First-principles data

- orthorhombic MnTaSi in Pnma, orthorhombic: DFT-r2SCAN energetic preference for ferromagnetism over the lowest-lying alternative ordering 41 meV per magnetic atom
- hexagonal PdCaAs in P6_3/mmc, hexagonal: DFT-r2SCAN D_calc 5.75 g/cm³, atomization energy per atom 4.07 eV atom⁻¹, total density of states (TDOS) at E_F 0.79 per eV per atom
- tetragonal Ga3Zn2Cu2P5 in I-4m2, tetragonal: DFT-r2SCAN E_f -0.23 eV atom⁻¹
- tetragonal IrLaGe3 in I4mm, tetragonal: DFT-r2SCAN E_f -0.77 eV atom⁻¹
- trigonal PdTeSe in P3m1, trigonal: r2SCAN+rVV10 E_exf 40.5 meV/Å²
- GdNi in P63/mmc: DFT-PBE average volume per atom 21.9 Å³/atom [expt.: GdNi (Cmcm): volume = 20.62 Å³/atom (diffraction)]
- Ac2CoMnO6 in Fm-3m: r2SCAN+U fit to orders, Monte Carlo T_C (energy-mapping method) 351 K
- 2H-NbLiS2: DFT-HSE06 theoretical smallest direct gap 1.99 eV
- KAcTe2 in R-3m: r2SCAN+rVV10 average volume per atom 40.7 Å³/atom
- cubic Ag3SO4 in Fm-3m, cubic: DFT (LDA) total magnetic moment per atom 0.00 μ_B/atom
- Li2SeCl6 in P42/mnm: DFT-HSE06 theoretical band gap 3.30 eV
- wurtzite zinc sulfide in P6_3mc, hexagonal: DFT-r2SCAN average volume per atom 19.6 Å³/atom [expt.: volume = 19.81 Å³/atom (diffraction)]